Relaxed structures from a DFT study of interstitial Fe in Pb2ZrTiO6 (R3m)

They can include metastable forms and reference structures, such as a clean host or a free molecule. Learned potentials proposed many of the starting structures, and made any amorphous part.

A periodic cell (FeO36Pb12Ti6Zr6, charge +2, atomic moments summing to 2 μB), relaxed in r2SCAN with forces of up to 0.15 eV/Å left:
61
Lattice="5.7339 -6.621 -4.7477 -2.867 8.2762 -4.7477 5.7339 6.621 4.7477" pbc="T T T"
O 4.169 2.325 -7.645
Ti 2.87 1.742 -6.267
Pb 3.336 -1.401 -5.452
O 5.735 -1.64 -5.338
O 2.83 3.331 -5.309
O 1.304 5.696 -5.302
O 4.173 5.889 -5.309
O 4.228 0.852 -5.242
O 7.018 5.785 -5.202
Pb 0.133 3.378 -4.898
Pb 5.781 3.281 -4.804
Zr 8.625 4.964 -3.95
Zr 5.748 0.019 -3.868
Zr 2.886 4.98 -3.896
O 7.206 -0.957 -2.882
O 1.322 4.017 -2.906
O 1.447 9.062 -2.86
O 4.258 -0.948 -2.821
O 5.628 1.725 -2.797
O 7.073 4.001 -2.828
O 4.339 4.078 -2.836
O 8.438 6.626 -2.755
O 2.678 6.692 -2.833
O 4.219 8.937 -2.847
O 7.177 9.001 -2.827
Pb 5.775 -3.119 -2.506
Pb 2.993 1.687 -2.52
Pb 8.78 1.798 -2.539
Pb 0.203 6.734 -2.543
Pb 5.932 6.753 -2.539
Pb 2.37 11.373 -2.39
Ti 5.692 3.313 -1.575
Ti 2.86 -1.654 -1.544
Ti 8.553 -1.573 -1.503
Ti 0.057 3.286 -1.538
Ti 2.919 8.229 -1.507
O 2.765 0.011 -0.627
O 8.503 0.028 -0.556
O 4.237 2.505 -0.554
O 1.375 2.488 -0.526
O 9.989 2.529 -0.541
O 4.191 7.358 -0.491
O 1.375 7.481 -0.545
O 7.079 7.55 -0.527
O 2.793 9.881 -0.516
O 4.224 12.534 -0.474
O 7.053 2.536 -0.394
O 5.771 4.909 -0.45
Pb 5.785 0.045 -0.051
Pb 2.877 4.992 -0.055
Fe 7.085 4.108 0.705
Zr 2.789 1.634 0.813
Zr 8.646 1.644 0.84
Zr 5.713 6.667 0.85
O 7.188 5.633 1.829
O 2.798 3.337 1.941
O 8.378 3.385 1.896
O 4.18 5.713 1.921
O 4.285 10.686 1.946
O 5.604 8.341 1.952
Pb 5.835 6.52 4.601

A periodic cell (FeO36Pb12Ti6Zr6, charge +1, atomic moments summing to 3 μB), relaxed in r2SCAN:
61
Lattice="5.7339 -6.621 -4.7477 -2.867 8.2762 -4.7477 5.7339 6.621 4.7477" pbc="T T T"
O 4.202 2.325 -7.628
Ti 2.895 1.737 -6.264
Pb 3.38 -1.407 -5.41
O 5.769 -1.64 -5.336
O 2.833 3.331 -5.311
O 1.391 5.743 -5.296
O 4.24 5.869 -5.3
O 4.244 0.851 -5.239
O 7.084 5.77 -5.221
Pb 0.136 3.374 -4.884
Pb 5.777 3.287 -4.772
Zr 5.821 0.012 -3.876
Zr 2.914 4.976 -3.89
Zr 8.635 4.969 -3.935
O 4.322 -0.946 -2.858
O 7.276 -0.916 -2.857
O 1.328 4.061 -2.899
O 4.372 4.078 -2.861
O 7.23 8.989 -2.872
O 1.494 9.09 -2.87
O 5.629 1.718 -2.82
O 7.108 4.006 -2.834
O 8.457 6.628 -2.752
O 2.708 6.699 -2.828
O 4.254 8.94 -2.834
Pb 5.669 -3.101 -2.486
Pb 3.076 1.592 -2.519
Pb 8.795 1.785 -2.513
Pb 0.237 6.711 -2.549
Pb 5.923 6.743 -2.513
Pb 2.384 11.363 -2.394
Ti 2.828 -1.669 -1.526
Ti 8.563 -1.589 -1.497
Ti 0.092 3.28 -1.546
Ti 5.74 3.319 -1.537
Ti 2.951 8.239 -1.49
O 2.966 0.013 -0.589
O 1.394 7.505 -0.559
O 8.662 -0.01 -0.539
O 1.398 2.449 -0.54
O 7.112 2.413 -0.475
O 4.275 2.528 -0.533
O 10.032 2.517 -0.533
O 5.723 4.981 -0.506
O 4.219 7.388 -0.477
O 7.099 7.554 -0.54
O 2.853 9.891 -0.51
O 4.31 12.518 -0.438
Pb 5.706 0.046 -0.063
Pb 2.996 4.967 -0.056
Fe 7.094 4.086 0.683
Zr 2.783 1.625 0.815
Zr 8.616 1.657 0.853
Zr 5.773 6.651 0.872
O 2.881 3.354 1.912
O 4.242 5.705 1.908
O 7.261 5.757 1.931
O 5.613 8.378 1.922
O 8.541 3.355 1.974
O 4.298 10.704 1.973
Pb 5.695 6.588 4.644

A periodic cell (FeO36Pb12Ti6Zr6, atomic moments summing to 2.1 μB), relaxed in r2SCAN with forces of up to 0.15 eV/Å left:
61
Lattice="5.7339 -6.621 -4.7477 -2.867 8.2762 -4.7477 5.7339 6.621 4.7477" pbc="T T T"
O 3.024 0.146 -7.613
O 4.138 2.725 -7.404
Ti 2.911 1.701 -6.285
O 5.578 -1.647 -5.268
O 2.596 3.31 -5.267
O 4.338 5.67 -5.295
O 1.451 5.88 -5.302
O 7.175 5.939 -5.327
O 4.277 0.985 -5.21
Pb 5.73 3.289 -4.838
Pb -0.005 3.409 -4.83
Fe -1.349 7.372 -4.155
Zr 5.671 0.016 -3.857
Zr 2.872 4.983 -3.93
Zr 8.566 4.996 -3.895
O 4.125 -0.746 -2.852
O 4.247 3.936 -2.864
O 1.252 4.223 -2.856
O 6.989 4.207 -2.855
O 7.106 8.962 -2.9
O 4.128 9.138 -2.853
O 7.148 -0.975 -2.848
O 5.857 1.757 -2.838
O 2.845 6.72 -2.844
O 1.438 9.047 -2.842
Pb 5.571 -3.349 -2.527
Pb 2.839 1.781 -2.486
Pb 8.418 1.767 -2.549
Pb 5.781 6.808 -2.51
Pb 0.364 6.523 -2.375
Ti 2.817 -1.655 -1.538
Ti 8.468 -1.664 -1.547
Ti -0.054 3.348 -1.52
Ti 5.672 3.371 -1.505
Ti 2.868 8.355 -1.494
O 8.432 0.006 -0.576
O 4.322 2.408 -0.551
O 7.162 2.607 -0.561
O 7.192 7.32 -0.618
O 4.341 7.586 -0.583
O 4.323 12.219 -0.563
O 2.796 0.032 -0.49
O 10.044 2.455 -0.537
O 1.441 2.614 -0.547
O 5.541 4.972 -0.548
O 1.516 7.439 -0.451
O 2.677 9.958 -0.539
Pb 5.588 0.087 -0.063
Pb 2.889 5.016 -0.057
Pb 8.592 5.031 -0.085
Zr 5.732 6.671 0.807
Zr 2.769 1.686 0.877
Zr 8.504 1.699 0.856
O 8.72 3.413 1.873
O 3.007 3.461 1.869
O 7.136 5.66 1.895
O 4.154 5.874 1.863
O 5.845 8.369 1.921
O 4.257 10.6 1.895
Pb 5.573 3.395 2.252
Pb 5.225 6.791 4.133

A periodic cell (FeO78Pb26Ti13Zr13, charge +2, atomic moments summing to 2 μB), relaxed in r2SCAN:
131
Lattice="11.4679 -3.3105 4.7477 8.6009 1.6552 -9.4954 2.867 8.2762 9.4954" pbc="T T T"
O 9.973 2.419 -7.618
Ti 8.651 1.641 -6.261
O 10.049 0.828 -5.3
O 15.796 0.843 -5.307
O 7.168 0.858 -5.324
O 12.922 0.854 -5.298
O 8.585 3.325 -5.336
Pb 11.597 3.291 -4.797
Zr 11.526 0.007 -3.856
Zr 17.25 0.01 -3.868
Zr 8.71 4.924 -3.881
O 13.017 -0.885 -2.864
O 15.718 -0.916 -2.891
O 18.738 -0.902 -2.875
O 11.456 1.746 -2.856
O 17.204 1.749 -2.854
O 5.648 1.818 -2.916
O 7.109 4.087 -2.903
O 10.163 4.06 -2.859
O 12.859 4.067 -2.876
Pb 8.783 1.632 -2.462
Pb 14.452 1.747 -2.507
Pb 11.584 6.671 -2.447
Ti 14.367 -1.651 -1.523
Ti 5.8 3.25 -1.536
Ti 11.51 3.346 -1.497
Ti 17.233 3.336 -1.524
O 2.848 0 -0.556
O 8.623 0.018 -0.559
O 14.38 -0.034 -0.556
O 4.345 2.413 -0.563
O 7.172 2.485 -0.566
O 10.07 2.473 -0.56
O 12.923 2.494 -0.57
O 15.776 2.487 -0.59
O 11.46 4.979 -0.579
O 12.939 7.425 -0.558
O 10.089 7.469 -0.552
O 18.617 2.489 -0.526
O 17.173 4.96 -0.534
Pb 5.817 0.068 -0.055
Pb 17.363 0.068 -0.102
Pb 8.661 5.034 -0.052
Pb 14.487 5.062 -0.09
Pb 0.058 0.008 -0.033
Pb 11.456 0.015 -0.05
Zr 14.298 1.621 0.761
Zr 2.921 1.643 0.884
Zr 8.645 1.69 0.876
Zr 11.52 6.625 0.881
O 12.801 0.79 1.843
Pb 17.751 3.617 1.818
O 7.233 5.728 1.841
O 11.471 -1.546 1.894
O 4.369 0.732 1.906
O 7.08 0.818 1.867
O 10.11 0.767 1.902
O 2.811 3.385 1.936
O 8.574 3.427 1.873
O 20.107 3.406 1.864
O 13.002 5.645 1.861
O 9.957 5.751 1.862
O 15.694 5.784 1.853
O 18.747 5.765 1.875
O 11.501 8.36 1.899
O 15.809 0.882 1.985
O 14.418 3.311 1.974
Pb 8.667 -1.627 2.298
Pb 14.4 -1.625 2.325
Pb 11.535 3.342 2.319
Pb 5.864 3.371 2.282
Pb 8.638 8.32 2.284
Pb 14.453 8.392 2.295
Fe 15.75 2.464 3.053
Ti 11.471 0.002 3.231
Ti 8.636 4.997 3.23
Ti 14.31 5.045 3.225
Ti 5.793 0.031 3.253
Ti 20.16 5.004 3.275
O 17.109 1.646 4.131
O 15.728 4.051 4.124
O 10.053 -0.816 4.184
O 12.929 -0.789 4.189
O 5.746 1.673 4.182
O 11.505 1.664 4.194
O 4.296 4.137 4.215
O 10.019 4.126 4.167
O 18.697 4.144 4.155
O 7.164 4.165 4.161
O 12.876 4.183 4.181
O 8.607 6.626 4.183
O 14.37 6.612 4.201
O 20.112 6.646 4.168
Pb 8.649 1.677 4.698
Pb 17.274 6.64 4.696
Pb 5.827 6.666 4.682
Pb 11.498 6.692 4.725
Pb 14.012 1.513 4.83
Zr 5.777 3.345 5.619
Zr 17.201 3.304 5.567
Zr 11.447 3.381 5.63
Zr 8.627 8.316 5.605
O 7.25 2.402 6.62
O 9.934 2.455 6.621
O 5.747 5.067 6.645
O 11.425 5.106 6.639
O 17.154 5.05 6.566
O 4.408 7.39 6.642
O 7.11 7.409 6.63
O 10.12 7.445 6.622
O 12.823 7.433 6.63
O 12.925 2.464 6.678
O 15.679 2.453 6.666
Pb 14.447 4.952 7.033
Pb 8.657 5.064 7.05
Pb 11.536 0.019 7.08
Ti 14.417 1.664 8.004
Ti 5.768 6.647 7.988
Ti 11.505 6.642 8.002
O 12.894 0.863 8.933
O 18.624 5.722 8.882
O 7.173 5.782 8.931
O 12.894 5.789 8.943
O 15.783 5.771 8.906
O 10.019 5.853 8.914
O 14.29 3.317 8.952
Pb 11.738 3.334 9.349
Zr 8.646 5.049 10.363
Zr 14.403 4.995 10.38
O 12.861 4.087 11.363
O 8.623 6.748 11.398

A periodic cell (FeO78Pb26Ti13Zr13, charge +4, atomic moments summing to 3.8 μB), relaxed in r2SCAN:
131
Lattice="11.4679 -3.3105 4.7477 8.6009 1.6552 -9.4954 2.867 8.2762 9.4954" pbc="T T T"
O 10.006 2.418 -7.619
Ti 8.666 1.635 -6.27
O 10.066 0.828 -5.303
O 15.801 0.833 -5.298
O 7.181 0.87 -5.326
O 12.935 0.867 -5.302
O 8.572 3.323 -5.342
Pb 11.604 3.294 -4.803
Zr 11.549 0.006 -3.857
Zr 17.276 0.013 -3.879
Zr 8.709 4.913 -3.893
O 13.053 -0.853 -2.863
O 15.751 -0.928 -2.904
O 18.763 -0.904 -2.884
O 5.634 1.832 -2.934
O 11.458 1.754 -2.862
O 7.095 4.083 -2.9
O 10.177 4.074 -2.872
O 12.868 4.08 -2.876
O 17.202 1.743 -2.842
Pb 14.491 1.727 -2.567
Pb 8.814 1.599 -2.48
Pb 11.592 6.635 -2.459
Ti 5.831 3.186 -1.573
Ti 14.383 -1.682 -1.539
Ti 11.503 3.346 -1.514
Ti 17.236 3.324 -1.518
O 14.437 -0.052 -0.563
O 2.87 -0.002 -0.564
O 8.654 0.015 -0.556
O 4.36 2.432 -0.588
O 7.174 2.489 -0.557
O 10.063 2.497 -0.574
O 12.917 2.509 -0.565
O 15.766 2.497 -0.597
O 11.448 4.984 -0.588
O 12.949 7.422 -0.571
O 18.613 2.485 -0.502
O 17.185 4.949 -0.516
O 10.091 7.463 -0.54
Pb 17.422 0.047 -0.177
Pb 14.536 5.079 -0.167
Pb 5.84 0.049 -0.051
Pb 11.417 -0.038 -0.07
Pb 8.743 5.018 -0.071
Pb 0.08 0.009 -0.04
Zr 14.249 1.575 0.663
Zr 2.945 1.632 0.857
Zr 8.656 1.691 0.872
Zr 11.541 6.623 0.868
O 12.826 0.747 1.826
Pb 17.808 3.642 1.843
O 13.03 5.619 1.845
O 18.745 5.721 1.84
O 11.469 -1.557 1.894
O 4.402 0.758 1.904
O 7.114 0.802 1.871
O 10.143 0.789 1.898
O 2.817 3.408 1.879
O 8.624 3.427 1.873
O 20.076 3.396 1.86
O 7.277 5.733 1.852
O 9.998 5.739 1.859
O 15.711 5.727 1.853
O 11.524 8.356 1.896
O 15.794 0.97 2.018
O 14.485 3.225 2.02
Pb 14.375 -1.664 2.307
Pb 8.678 -1.593 2.298
Pb 11.475 3.325 2.307
Pb 5.847 3.353 2.292
Pb 8.689 8.325 2.276
Pb 14.438 8.427 2.304
Fe 15.747 2.45 3.06
Ti 5.802 0.031 3.249
Ti 11.495 0.001 3.212
Ti 8.641 4.993 3.228
Ti 14.28 5.08 3.201
Ti 20.189 5.01 3.282
O 17.057 1.7 4.091
O 15.75 3.953 4.091
O 18.688 4.159 4.148
O 10.068 -0.8 4.179
O 12.958 -0.776 4.184
O 5.78 1.675 4.181
O 11.575 1.661 4.195
O 4.309 4.123 4.193
O 10.045 4.102 4.158
O 7.188 4.168 4.161
O 12.909 4.19 4.178
O 8.66 6.62 4.189
O 14.401 6.603 4.202
O 20.119 6.65 4.155
Pb 8.646 1.678 4.698
Pb 5.834 6.66 4.683
Pb 11.502 6.694 4.718
Pb 17.315 6.676 4.68
Pb 13.994 1.501 4.851
Zr 5.787 3.337 5.613
Zr 17.254 3.314 5.618
Zr 11.446 3.383 5.618
Zr 8.635 8.297 5.598
O 7.271 2.42 6.624
O 9.961 2.444 6.629
O 12.965 2.453 6.63
O 5.745 5.068 6.638
O 11.44 5.103 6.639
O 17.148 5.065 6.563
O 4.432 7.406 6.634
O 7.136 7.395 6.635
O 12.852 7.43 6.635
O 10.148 7.461 6.627
O 15.711 2.444 6.663
Pb 8.67 5.04 7.042
Pb 14.438 4.964 7.029
Pb 11.55 0.016 7.065
Ti 14.43 1.671 8.006
Ti 5.768 6.635 7.976
Ti 11.505 6.637 7.998
O 12.903 0.85 8.913
O 14.306 3.314 8.939
O 7.166 5.746 8.928
O 18.638 5.698 8.873
O 12.905 5.78 8.942
O 15.791 5.78 8.904
O 10.024 5.855 8.915
Pb 11.728 3.361 9.333
Zr 8.629 5.049 10.364
Zr 14.404 4.98 10.379
O 12.865 4.062 11.357
O 8.634 6.745 11.402

A periodic cell (FeO78Pb26Ti13Zr13, atomic moments summing to 2.1 μB), relaxed in r2SCAN:
131
Lattice="11.4679 -3.3105 4.7477 8.6009 1.6552 -9.4954 2.867 8.2762 9.4954" pbc="T T T"
O 9.932 2.527 -7.613
Ti 8.596 1.629 -6.254
O 7.23 0.793 -5.307
O 12.95 0.813 -5.309
O 10.094 0.941 -5.299
O 8.507 3.326 -5.325
Pb 11.515 3.253 -4.796
Zr 11.48 -0.016 -3.878
Zr 17.197 -0.009 -3.878
Zr 8.682 4.949 -3.893
O 12.955 -1.028 -2.929
O 18.727 -0.899 -2.885
O 15.655 -0.773 -2.857
O 5.912 1.749 -2.894
O 11.62 1.724 -2.853
O 17.309 1.762 -2.898
O 10.083 3.966 -2.866
O 7.037 4.214 -2.916
O 12.786 4.16 -2.883
Pb 8.566 1.669 -2.46
Pb 14.344 1.67 -2.476
Pb 11.564 6.658 -2.456
Ti 5.717 3.316 -1.585
Ti 14.339 -1.649 -1.529
Ti 11.489 3.331 -1.498
Ti 17.215 3.334 -1.538
O 8.592 -0.001 -0.563
O 14.216 0.006 -0.614
O 4.376 2.351 -0.589
O 15.836 2.406 -0.567
O 7.265 2.537 -0.607
O 18.669 2.534 -0.588
O 12.971 2.584 -0.558
O 11.411 4.983 -0.591
O 17.153 4.969 -0.575
O 12.98 7.35 -0.585
O 2.82 -0.02 -0.533
O 10.135 2.415 -0.541
O 10.113 7.536 -0.549
Pb 17.294 0.009 -0.105
Pb 5.753 0.118 -0.077
Pb 11.463 0.071 -0.077
Pb 8.57 4.999 -0.059
Pb 14.39 5.119 -0.095
Zr 8.602 1.695 0.848
Zr 14.336 1.663 0.806
Zr 2.882 1.644 0.874
Zr 11.482 6.625 0.868
O 12.79 0.823 1.822
O 7.045 0.886 1.85
Pb 17.656 3.575 1.814
O 12.996 5.642 1.815
O 7.289 5.794 1.841
O 11.509 -1.536 1.865
O 15.767 0.593 1.853
O 4.372 0.763 1.885
O 10.091 0.755 1.89
O 2.966 3.421 1.895
O 8.645 3.443 1.858
O 20.169 3.422 1.868
O 9.98 5.77 1.881
O 15.71 5.777 1.86
O 18.764 5.815 1.872
O 11.629 8.378 1.887
O 14.472 3.322 2.037
Pb 8.427 8.188 2.243
Pb 8.618 -1.667 2.281
Pb 14.34 -1.57 2.289
Pb 5.716 3.282 2.283
Pb 11.454 3.391 2.293
Pb 14.312 8.304 2.301
Fe 15.8 2.345 3.131
Ti 5.749 -0.002 3.238
Ti 11.425 0.007 3.189
Ti 8.583 4.971 3.217
Ti 14.351 4.976 3.247
Ti 20.139 4.997 3.252
O 12.964 -0.748 4.147
O 18.696 4.14 4.121
O 14.235 6.699 4.103
O 10.083 -0.856 4.171
O 7.238 -0.74 4.158
O 5.692 1.675 4.161
O 11.463 1.664 4.178
O 7.175 4.125 4.15
O 4.329 4.19 4.202
O 10.045 4.181 4.162
O 12.891 4.171 4.189
O 8.544 6.631 4.166
O 20.088 6.649 4.184
O 17.183 1.604 4.279
O 15.76 4.387 4.362
Pb 11.461 -3.289 4.718
Pb 8.592 1.631 4.684
Pb 17.191 6.545 4.668
Pb 5.761 6.607 4.689
Pb 11.475 6.622 4.689
Pb 13.949 1.505 4.767
Zr 5.745 3.315 5.612
Zr 11.429 3.35 5.621
Zr 17.135 3.288 5.562
Zr 8.617 8.288 5.594
O 7.208 2.347 6.615
O 9.887 2.512 6.603
O 5.801 5.063 6.611
O 11.472 5.08 6.62
O 17.419 5.063 6.612
O 4.373 7.349 6.641
O 10.105 7.367 6.614
O 12.807 7.417 6.616
O 7.083 7.453 6.64
O 12.913 2.454 6.704
O 15.676 2.569 6.74
Pb 14.352 4.921 7.018
Pb 8.638 5.024 7.036
Pb 11.425 -0.051 7.063
Ti 14.368 1.657 8.01
Ti 11.486 6.644 7.983
Ti 5.762 6.665 7.981
O 12.94 0.769 8.93
O 15.81 5.708 8.891
O 7.185 5.803 8.92
O 10.043 5.78 8.896
O 12.895 5.782 8.927
O 18.669 5.867 8.936
O 14.248 3.292 8.994
Pb 11.652 3.38 9.374
Zr 14.387 4.995 10.362
Zr 8.629 5.051 10.353
O 12.834 4.152 11.37
O 8.673 6.766 11.371

A periodic cell (FeO78Pb26Ti13Zr13, charge +1, atomic moments summing to 3 μB), relaxed in r2SCAN:
131
Lattice="11.4679 -3.3105 4.7477 8.6009 1.6552 -9.4954 2.867 8.2762 9.4954" pbc="T T T"
O 9.968 2.459 -7.623
Ti 8.623 1.628 -6.268
O 7.189 0.84 -5.334
O 10.06 0.844 -5.317
O 12.931 0.858 -5.32
O 8.58 3.321 -5.332
Pb 11.575 3.265 -4.807
Zr 11.513 -0.003 -3.878
Zr 17.232 0.008 -3.877
Zr 8.711 4.936 -3.898
O 13.006 -0.927 -2.896
O 15.706 -0.863 -2.888
O 18.753 -0.867 -2.887
O 11.533 1.743 -2.877
O 5.779 1.775 -2.914
O 17.235 1.764 -2.885
O 7.111 4.124 -2.896
O 10.16 4.051 -2.873
O 12.852 4.09 -2.885
Pb 8.649 1.649 -2.459
Pb 14.387 1.69 -2.488
Pb 11.589 6.649 -2.462
Ti 14.363 -1.653 -1.533
Ti 5.778 3.312 -1.542
Ti 11.502 3.334 -1.515
Ti 17.235 3.331 -1.541
O 2.862 0.012 -0.574
O 8.644 0.004 -0.57
O 14.336 -0.012 -0.592
O 4.36 2.425 -0.585
O 7.208 2.443 -0.612
O 10.086 2.464 -0.577
O 12.925 2.483 -0.586
O 15.785 2.481 -0.596
O 11.492 4.981 -0.591
O 17.189 4.96 -0.555
O 12.945 7.439 -0.588
O 10.092 7.487 -0.567
O 18.628 2.492 -0.547
Pb 17.334 0.027 -0.082
Pb 5.809 0.113 -0.079
Pb 11.491 0.056 -0.072
Pb 8.612 5.041 -0.063
Pb 14.437 5.053 -0.08
Pb 0.041 0.011 -0.033
Zr 14.338 1.651 0.776
Zr 2.914 1.621 0.881
Zr 8.642 1.699 0.857
Zr 11.504 6.628 0.861
O 12.832 0.796 1.834
O 8.569 3.443 1.847
O 20.129 3.417 1.849
Pb 17.754 3.629 1.785
O 13.026 5.747 1.844
O 7.299 5.809 1.848
O 11.502 -1.534 1.875
O 4.419 0.777 1.877
O 7.105 0.82 1.851
O 10.135 0.789 1.883
O 15.835 0.771 1.914
O 2.859 3.384 1.919
O 14.354 3.386 1.911
O 9.99 5.74 1.865
O 15.725 5.769 1.85
O 18.764 5.79 1.852
O 11.537 8.384 1.87
Pb 8.617 -1.608 2.284
Pb 14.391 -1.593 2.308
Pb 5.809 3.343 2.28
Pb 11.53 3.363 2.299
Pb 8.531 8.25 2.269
Pb 14.364 8.27 2.304
Fe 15.753 2.447 3.089
Ti 5.768 0.016 3.233
Ti 11.456 0.001 3.201
Ti 8.624 4.987 3.217
Ti 14.351 4.989 3.216
Ti 20.167 5.018 3.252
O 7.162 4.17 4.145
O 18.699 4.16 4.124
O 14.345 6.654 4.143
O 7.223 -0.782 4.161
O 10.069 -0.812 4.166
O 12.95 -0.772 4.167
O 17.248 1.605 4.245
O 5.754 1.677 4.162
O 11.524 1.668 4.175
O 4.304 4.142 4.207
O 10.03 4.128 4.152
O 12.884 4.197 4.16
O 15.76 4.184 4.227
O 8.616 6.628 4.167
O 20.115 6.655 4.165
Pb 8.602 1.652 4.686
Pb 5.807 6.647 4.683
Pb 17.251 6.583 4.686
Pb 11.521 6.652 4.694
Pb 13.957 1.463 4.812
Zr 5.771 3.332 5.612
Zr 17.186 3.294 5.565
Zr 11.437 3.362 5.616
Zr 8.639 8.296 5.598
O 7.265 2.413 6.601
O 9.939 2.464 6.618
O 5.756 5.069 6.626
O 11.451 5.093 6.613
O 17.281 5.063 6.587
O 4.418 7.396 6.618
O 7.122 7.401 6.617
O 10.148 7.429 6.616
O 12.846 7.398 6.614
O 12.942 2.476 6.668
O 15.71 2.47 6.691
Pb 14.402 4.948 7.027
Pb 8.642 5.033 7.037
Pb 11.492 -0.037 7.072
Ti 14.404 1.661 8.001
Ti 11.508 6.646 7.98
Ti 5.768 6.656 7.976
O 12.908 0.841 8.917
O 7.186 5.793 8.915
O 10.044 5.82 8.89
O 12.908 5.764 8.916
O 15.796 5.756 8.891
O 18.65 5.773 8.901
O 14.291 3.308 8.955
Pb 11.719 3.375 9.338
Zr 8.643 5.06 10.338
Zr 14.402 5.003 10.369
O 12.864 4.109 11.355
O 8.658 6.753 11.381

A periodic cell (FeO78Pb26Ti13Zr13, charge +3, atomic moments summing to 2.9 μB), relaxed in r2SCAN:
131
Lattice="11.4679 -3.3105 4.7477 8.6009 1.6552 -9.4954 2.867 8.2762 9.4954" pbc="T T T"
O 9.987 2.399 -7.61
Ti 8.662 1.629 -6.265
O 10.043 0.804 -5.297
O 15.778 0.835 -5.294
O 7.16 0.87 -5.324
O 12.911 0.855 -5.303
O 8.569 3.316 -5.334
Pb 11.603 3.293 -4.814
Zr 11.539 -0.003 -3.854
Zr 17.259 -0.003 -3.882
Zr 8.715 4.935 -3.882
O 13.028 -0.88 -2.859
O 15.73 -0.941 -2.9
O 18.747 -0.903 -2.879
O 11.433 1.734 -2.851
O 17.197 1.735 -2.852
O 5.615 1.833 -2.926
O 10.146 4.045 -2.857
O 7.094 4.081 -2.917
O 12.85 4.057 -2.882
Pb 14.492 1.759 -2.562
Pb 8.824 1.654 -2.49
Pb 11.567 6.693 -2.457
Ti 5.807 3.21 -1.569
Ti 17.234 3.324 -1.555
Ti 14.378 -1.668 -1.535
Ti 11.51 3.351 -1.509
O 2.859 0.001 -0.567
O 8.64 0.015 -0.558
O 4.34 2.436 -0.579
O 7.16 2.497 -0.567
O 10.059 2.483 -0.565
O 12.913 2.503 -0.562
O 15.775 2.488 -0.597
O 11.439 4.981 -0.585
O 12.939 7.43 -0.56
O 14.417 -0.059 -0.548
O 18.617 2.487 -0.534
O 17.172 4.953 -0.544
O 10.096 7.468 -0.548
Pb 17.421 0.051 -0.168
Pb 5.815 0.046 -0.057
Pb 11.419 0.002 -0.06
Pb 8.715 5.023 -0.067
Pb 14.536 5.08 -0.149
Zr 14.264 1.585 0.69
Zr 2.921 1.633 0.873
Zr 8.635 1.687 0.869
Zr 11.536 6.613 0.875
Pb 17.766 3.628 1.704
O 12.813 0.768 1.839
O 15.712 5.74 1.844
O 11.45 -1.55 1.89
O 4.372 0.728 1.895
O 7.077 0.819 1.871
O 10.123 0.791 1.89
O 2.815 3.367 1.943
O 8.611 3.422 1.872
O 20.119 3.398 1.884
O 13.023 5.622 1.854
O 7.243 5.713 1.861
O 9.97 5.75 1.857
O 18.759 5.771 1.868
O 11.492 8.348 1.902
O 15.794 0.961 2.011
O 14.485 3.243 2.001
Pb 8.673 -1.664 2.29
Pb 14.373 -1.668 2.317
Pb 5.832 3.344 2.294
Pb 11.472 3.316 2.313
Pb 8.68 8.305 2.275
Pb 14.455 8.404 2.293
Fe 15.766 2.464 3.052
Ti 5.795 0.023 3.249
Ti 11.466 -0.008 3.217
Ti 8.629 4.986 3.231
Ti 14.287 5.054 3.202
Ti 20.15 4.984 3.276
O 17.068 1.69 4.098
O 15.75 3.975 4.096
O 10.037 -0.805 4.171
O 12.91 -0.806 4.194
O 5.728 1.666 4.18
O 11.492 1.656 4.192
O 4.309 4.128 4.206
O 7.18 4.14 4.167
O 10.036 4.113 4.153
O 12.904 4.17 4.182
O 18.705 4.166 4.192
O 8.635 6.613 4.193
O 14.401 6.583 4.204
O 20.122 6.649 4.155
Pb 8.658 1.672 4.668
Pb 17.298 6.639 4.68
Pb 5.821 6.671 4.684
Pb 11.484 6.689 4.72
Pb 13.969 1.478 4.832
Zr 5.773 3.346 5.618
Zr 17.238 3.3 5.597
Zr 11.454 3.376 5.625
Zr 8.624 8.309 5.597
O 7.226 2.372 6.621
O 9.915 2.462 6.601
O 17.12 5.048 6.559
O 11.394 5.098 6.637
O 4.416 7.398 6.637
O 7.114 7.408 6.632
O 12.833 7.406 6.63
O 10.122 7.453 6.622
O 12.912 2.449 6.695
O 15.685 2.45 6.666
O 5.747 5.062 6.651
Pb 14.474 4.957 7.017
Pb 8.7 5.06 7.034
Pb 11.557 0.001 7.08
Ti 14.424 1.663 7.999
Ti 5.773 6.635 7.985
Ti 11.51 6.651 7.993
O 12.911 0.84 8.941
O 18.619 5.69 8.873
O 7.162 5.767 8.942
O 12.882 5.769 8.942
O 15.785 5.763 8.902
O 10.011 5.862 8.911
O 14.293 3.307 8.956
Pb 11.763 3.37 9.321
Pb 2.924 8.267 9.455
Zr 8.652 5.047 10.36
Zr 14.403 4.99 10.373
O 12.873 4.077 11.361
O 8.618 6.742 11.398
